formula  symmetry  case  functional  remark  result  measured
CrMoO4  Cmmm  (130)-oriented surface  r²SCAN  -  surface energy 1.3 J/m2  -
Al2VF9  P-3m1  -  r2SCAN+U  not an altermagnet  spin polarisation of a current along its best direction 0.00 %; largest altermagnetic splitting 0.00 eV; mean altermagnetic splitting 0.000 eV  -
B2 ThTe  -  -  r²SCAN  -  volume 29 Å³/atom  volume 28.02 Å³/atom (diffraction)
hexagonal Mn3Ga  -  -  r²SCAN  -  gain of a non-collinear order over the lowest collinear one 76.8 meV per magnetic atom; gain of a non-collinear order with the crystal held 88.5 meV per magnetic atom; gain of a non-coplanar order over the lowest flat or collinear one 0.0 meV per magnetic atom; gain of the lowest order found, collinear or not, over the try's own 76.8 meV per magnetic atom; angle between the nearest spins that lie on no one line 120 °; net moment per magnetic atom with spins free to turn 0.00 μB  -